Formula  Space group  Method  Result  lab value
YHfNbO6  Cc  GGA-PBE  volumetric mass density 6.92 g/cc; ΔE vs. competing phases 46 meV per atom; cohesive energy 7.26 eV per atom  -
cubic SrMnO$_3$  -  r2SCAN+U  calculated direct gap E$_g$^dir 0.83 eV  SrMnO3 (4H hexagonal perovskite, P63/mmc): band gap = 2.5 eV (film, UV-Vis transmission)